DFT results

Br<sub>6</sub>CeKNa<sub>2</sub> (space group R3) | r2SCAN+U | energy above the hull (EAH): 28 meV per atom | theoretical density: 3.40 g cm⁻³
La<sub>2</sub>Pt<sub>3</sub>Zn (space group Fmmm) | r²SCAN | La 5d projected DOS at the Fermi level (states/eV per La atom): 0.77 | La 4f projected DOS at the Fermi level (states/eV per La atom): 0.082 | Pt 5d projected DOS at the Fermi level (states/eV per Pt atom): 0.22 | Zn 3d projected DOS at the Fermi level (states/eV per Zn atom): 0.009
Br<sub>6</sub>In<sub>2</sub>KPu (space group R3) | r2SCAN+U | magnetization M: 0.50 μB/atom
KNO<sub>3</sub>-IV | r²SCAN | cell volume per atom: 14.0 Å³/atom [experimental value: volume = 15.96 Å³/atom (298 K, diffraction)]